Formula & Space group & Method & Computed least direct gap [eV] & Computed band gap with spin-orbit coupling [eV] & lab value \\
\hline
CuIn3Se5 & P1 & HSE & 1.18 & 1.11 & CuIn3Se5 (phase not stated): band gap = 1.23 eV \\
NiAs-type MgTe & P6_3/mmc & HSE & 2.82 & 1.25 & MgTe (F-43m): band gap = 3.6 eV; MgTe (phase not stated): band gap = 3.49 eV \\